Computed values

| formula | symmetry | theory | bulk elastic modulus [GPa] | experimental value |
|---|---|---|---|---|
| Sc2YN3 | I4/mmm | PET-OMAD-S (machine-learned potential) | 182 | - |
| cubic SiAs2 | - | PBE+D3 | 82 | - |
| NbAs | I41md | PBEsol | 170 | bulk modulus 179.6 GPa (tetragonal, powder, 300 K, high-pressure XRD) |
| Pb6C5Ge | #25 | PET-OMAD-S (machine-learned potential) | 79 | - |
| AlVSe4 | #82 | PET-OMat-S (machine-learned potential) | 14 | - |
| MoCo2 | Fd-3m | PBEsol | 271 | - |
| antiperovskite La3InC | - | PBEsol | 60 | - |
| GeSi5 | #156 | r2SCAN | 93 | - |
| Fe3CoB4 | #44 | MACE-MPA-0 (machine-learned potential) | 253 | - |
| β-In2Se3 | R-3m | PBE+D3(BJ) | 40 | In2Se3 (beta' (monoclinic, layered), C2/m): bulk modulus 41.7 GPa (powder, synchrotron XRD in diamond anvil cell) |
| In2GaAlO4 | #162 | MACE-MPA-0 (machine-learned potential) | 129 | - |
| ferroelectric LiNbO3 | R3c | PET-OMAD-S (machine-learned potential) | 111 | bulk modulus 117.38 GPa (trigonal, single crystal, 298 K, Hill average of single-crystal constants, adiabatic, ultrasonic pulse) |